{"formula": "B2AsPO8", "sg": "I-4", "xc": "MACE-MPA-0 (machine-learned potential)", "bulk modulus [GPa]": 49}
{"formula": "Sc2InGaO6", "sg": "#146", "xc": "MACE-MPA-0 (machine-learned potential)", "bulk modulus [GPa]": 166}
{"formula": "CrMnO4", "sg": "#65", "xc": "SevenNet-0 (machine-learned potential)", "bulk modulus [GPa]": 168}
{"formula": "ScAuP", "sg": "#189", "xc": "PET-OMat-S (machine-learned potential)", "bulk modulus [GPa]": 106}
{"formula": "Ge2OF5", "sg": "#12", "xc": "SevenNet-l3i5 (machine-learned potential)", "bulk modulus [GPa]": 73}
{"formula": "TaRuC2", "sg": "P4/mmm", "xc": "PET-OMat-S (machine-learned potential)", "bulk modulus [GPa]": 301}
{"formula": "Sr2MnCoO6", "sg": "#123", "xc": "MACE-MPA-0 (machine-learned potential)", "bulk modulus [GPa]": 117}
{"formula": "TiTaO4", "sg": "#119", "xc": "SevenNet-0 (machine-learned potential)", "bulk modulus [GPa]": 146}
{"formula": "In4PAsSb2", "sg": "#160", "xc": "SevenNet-0 (machine-learned potential)", "bulk modulus [GPa]": 39}
{"formula": "TiTaNbC3", "sg": "#164", "case": "P-3m1 site ordering, fraction of unlike pairs = 33%", "xc": "PET-OMat-S (machine-learned potential)", "bulk modulus [GPa]": 281}
{"formula": "In2Ga3N5", "sg": "#5", "xc": "SevenNet-l3i5 (machine-learned potential)", "bulk modulus [GPa]": 152}
{"formula": "MgTeO4", "sg": "#63", "xc": "MACE-MPA-0 (machine-learned potential)", "bulk modulus [GPa]": 53}
{"formula": "Li2Zn", "sg": "P6/mmm", "xc": "DFT-r2SCAN", "bulk modulus [GPa]": 32}
{"formula": "Sc2GaAl3N6", "sg": "#8", "xc": "PET-OMAD-S+D3(BJ) (machine-learned potential)", "bulk modulus [GPa]": 228}
{"formula": "Ag2SiF6 (silver hexafluorosilicate)", "sg": "#225", "xc": "SevenNet-0 (machine-learned potential)", "bulk modulus [GPa]": 24}
{"formula": "TiAlN2", "sg": "#59", "xc": "MACE-MPA-0 (machine-learned potential)", "bulk modulus [GPa]": 247}
{"formula": "SiS2 (silicon disulfide)", "sg": "#137", "xc": "PBE+D3(BJ)", "bulk modulus [GPa]": 36}
{"formula": "Ba2SnPbO6", "sg": "#123", "xc": "MACE-MPA-0 (machine-learned potential)", "bulk modulus [GPa]": 113}
{"formula": "Ga5AlN5P", "sg": "#8", "xc": "SevenNet-l3i5 (machine-learned potential)", "bulk modulus [GPa]": 135}
{"formula": "Ca6PBiCl6", "sg": "P4/mmm", "xc": "PET-OMAD-S (machine-learned potential)", "bulk modulus [GPa]": 38}
{"formula": "CdHgZnTe3", "sg": "#156", "xc": "Stillinger-Weber (force field)", "bulk modulus [GPa]": 47}
{"formula": "PtAu", "sg": "#187", "xc": "EAM (force field)", "bulk modulus [GPa]": 165}
{"formula": "K2PtF4", "sg": "#139", "xc": "MACE-MPA-0 (machine-learned potential)", "bulk modulus [GPa]": 37}
{"formula": "HfZrNi6", "sg": "#187", "xc": "PET-OMat-S (machine-learned potential)", "bulk modulus [GPa]": 178}
{"formula": "ScN (scandium nitride)", "sg": "#194", "case": "starting from the NiAs-type structure", "xc": "DFT-PBEsol", "bulk modulus [GPa]": 198, "experimental value": "ScN (Fm-3m): bulk modulus = 221 GPa (powder, synchrotron XRD in a diamond anvil cell to 53.9 GPa)"}
{"formula": "BiSbO4 (bismuth antimonate)", "sg": "#65", "xc": "MACE-MPA-0 (machine-learned potential)", "bulk modulus [GPa]": 145}
{"formula": "Ag (silver)", "sg": "#225", "xc": "DFT-PBE", "bulk modulus [GPa]": 87, "experimental value": "bulk modulus = 103.6 GPa"}
{"formula": "LaB6 (lanthanum hexaboride)", "sg": "#221", "xc": "BLYP", "bulk modulus [GPa]": 165, "experimental value": "bulk modulus = 163.2 GPa (single crystal, 300 K, from measured elastic constants, sound velocity)"}
{"formula": "zinc-blende copper(I) chloride", "case": "initial structure: zinc blende", "xc": "DFT-PBEsol", "bulk modulus [GPa]": 63, "experimental value": "bulk modulus = 40 GPa (zincblende)"}
{"formula": "Al2PAs", "sg": "#160", "xc": "GFN1-xTB (tight binding)", "bulk modulus [GPa]": 69}
{"formula": "WNb", "sg": "#65", "xc": "revPBE", "bulk modulus [GPa]": 235}
{"formula": "BiNb2Ge2Sb", "sg": "#99", "xc": "PET-MAD-S 1.6 (machine-learned potential)", "bulk modulus [GPa]": 109}